Computed values

Ti2CrN3 [Immm, No. 71]
functional: PW91
calculated E_g: 0.00 eV

SnZnO2 [P4/nmm, No. 129]
functional: LDA
average volume per atom: 14.2 Å^3/atom

Hf2Ti2CN3 [Cm, No. 8], +1.6% biaxial strain in the (001) plane, other dimensions held
functional: revTPSS
calculated E_g: 0.00 eV

ordered Ge0.25Si0.75O2 [C2, No. 5], +2% biaxial strain in the (001) plane, other dimensions held
functional: SevenNet-l3i5 (machine-learned potential)
E_strained − E_unstrained: 2.021 meV/atom
average in-plane normal stress (+ tensile, − compressive): 1.014 GPa

Ga2AlAs2Sb [Imm2, No. 44], +0.75% uniaxial strain along [100]
functional: GGA-PBEsol
average volume per atom: 25.0 Å^3/atom

ordered Hg0.5Zn0.5Se [R3m, No. 160]
functional: GGA-PBEsol
cell parameter a: 4.149 Å
lattice parameter c: 20.54 Å
D_calc: 6.897 g/cm³
mean nearest-neighbour distance: 2.496 Å
shortest Zn–X distance (X in the first shell): 2.430 Å
distance from Zn to its farthest first-shell neighbor: 2.499 Å

hafnium orthosilicate [F-43m, No. 216], on the lattice of GeSiO4
functional: GGA-PBE
remark: doubtful
calculated E_g: 4.99 eV
measured: unstrained HfSiO4 (amorphous): band gap = 6.0 eV

monoclinic hafnia, -0.5% biaxial strain in the (010) plane
functional: GGA-PBEsol
cell parameter a: 5.074 Å
lattice parameter b: 5.194 Å
lattice parameter c: 5.239 Å
D_calc: 10.27 g/cm³
mean nearest-neighbour distance: 2.073 Å
shortest O–X distance (X in the first shell): 2.043 Å
measured: HfO2 (P21/c): a = 5.116, b = 5.172, c = 5.295 Å (on the paper's own axes); unstrained HfO2 (monoclinic, P21/c): density = 10050 kg/m³

CoAgSb4 [P21/c, No. 14]
functional: SevenNet-l3i5 (machine-learned potential)
average volume per atom: 23.2 Å^3/atom

HgRuP2 [R3m, No. 160], at 1.5 GPa
functional: rev-vdW-DF2
D(E) averaged from about 0.2 eV below to about 0.2 eV above E_F: 0.775 states/eV per atom
average electron speed at the Fermi level: 3.822 10⁵ m/s

ordered SnZr0.5Ti0.5O3 [Pmm2, No. 25], +3% uniaxial strain along [010]
functional: r²SCAN
E_strained − E_unstrained: 5.131 meV/atom
axial stress under uniaxial loading (tensile positive): 4.156 GPa

ordered ZnTe0.5S0.25Se0.25 [Amm2, No. 38]
functional: GGA-PBEsol
cell parameter a: 4.098 Å
lattice parameter b: 8.199 Å
lattice parameter c: 11.53 Å
D_calc: 5.383 g/cm³
mean nearest-neighbour distance: 2.445 Å
shortest Te–X distance (X in the first shell): 2.578 Å

NaSnSb [P63mc, No. 186]
functional: GGA-PBEsol
D_calc: 4.704 g/cm³
mean nearest-neighbour distance: 3.011 Å
cell parameter a: 4.318 Å
lattice parameter c: 11.52 Å
average distance from the Sb site to its 3 nearest neighbors: 2.889 Å

ordered Sn0.25Si0.75 [R3m, No. 160], -3% uniaxial strain along [0001]
functional: PBEsol0
calculated E_g: 1.28 eV

Zr3Ge3N8 [R3, No. 146], +1.6% biaxial strain in the (0001) plane
functional: GGA-PBE
calculated smallest direct gap: 1.192 eV

SnMgO2 [Cm]
functional: SevenNet-0+D3(BJ) (machine-learned potential)
average volume per atom: 17.0 Å^3/atom

MgSc2O4 [Fd-3m, No. 227]
functional: GGA-PBEsol
average volume per atom: 11.8 Å^3/atom

AuAgO8Br2 [R3m, No. 160], at 3 GPa
functional: LDA
calculated smallest direct gap: 0.618 eV

MgCdSn2O6 [R3], -1% biaxial strain in the (0001) plane
functional: GGA-PBE
cell parameter a: 5.401 Å
lattice parameter c: 14.77 Å
D_calc: 6.278 g/cm³
mean nearest-neighbour distance: 2.083 Å
shortest Sn–X distance (X in the first shell): 2.058 Å
distance from Sn to its farthest first-shell neighbor: 2.145 Å

CuGaSSe [P-6m2, No. 187]
functional: optB88-vdW
remark: doubtful: it includes the strain energy of another functional's geometry
ΔH_f: -0.30 eV/atom

NaTl [P4/mmm], P4/mmm order
functional: GGA-PBE
D_calc: 6.252 g/cm³
mean nearest-neighbour distance: 3.343 Å
cell parameter a: 5.394 Å
lattice parameter c: 8.302 Å

ordered PbHf0.5Zr0.5O3 [Fm-3m, No. 225]
functional: GGA-PBE
calculated E_g: 2.36 eV

Sn2CO [R-3m]
functional: GGA-PBE
remark: without LO-TO splitting
highest Γ-point phonon frequency: 300 cm⁻¹

manganese disulfide [Pa-3, No. 205]
functional: GGA-PBEsol
average volume per atom: 13.4 Å^3/atom